Simulation summary

At the r2SCAN level, ZnNa2Br4 (space group Cmmm, no. 65) ((001)-plane biaxial strain: +1%) shows a volume of 28.2 Å^3/atom. When unstrained ZnNa2Br4 (Pnma) is measured, the volume is 29.81 Å³/atom (diffraction).